GaYCO (R-3m, rhombohedral), under uniaxial strain of -1.5% in the [1-100] direction by HSE06 hybrid DFT -> calculated bandgap energy 1.45 eV
half-Heusler PtScSb (F-43m, cubic) by HSE06 hybrid DFT -> calculated bandgap energy 1.06 eV
In2SnI4 (C2/m), at 2 GPa by HSE06 hybrid DFT -> calculated bandgap energy 0.84 eV
tetragonal scheelite BiVO4 (I41/a), -3% biaxial strain in the (110) plane by HISS -> calculated bandgap energy 3.56 eV
ZrCu2Cl6 (R-3, rhombohedral) by HSE06+D3 -> calculated bandgap energy 3.06 eV
Fe2LaC2 (I4/mmm, tetragonal), +4.5% (001) biaxial strain, out-of-plane dimension fixed by HSE06 hybrid DFT -> calculated bandgap energy 0.00 eV
TiZrHfS6 (Cm, monoclinic), under uniaxial strain of +2.4% in the [010] direction by DD-RSH-CAM -> calculated bandgap energy 1.44 eV
RaP2O6 (P-31m) by DFT-LDA -> calculated bandgap energy 4.14 eV
Pb2SnCdSe4 (Pm), on the lattice of Pb2SnZnSe4 by HSE06 hybrid DFT -> calculated bandgap energy 1.42 eV
SiSe2 (Pa-3) by HSE06+D3(BJ) -> calculated bandgap energy 0.00 eV [lab value: SiSe2 (phase not stated): band gap = 2.4 eV]
Mg3CdTe4 (R3m, rhombohedral) by revM06 -> calculated bandgap energy 3.91 eV [lab value: Mg3CdTe4 (alloy, F-43m): band gap = 2.8 eV (film)]
Ga4BNP4 (Cm, monoclinic) by HISS -> calculated bandgap energy 1.52 eV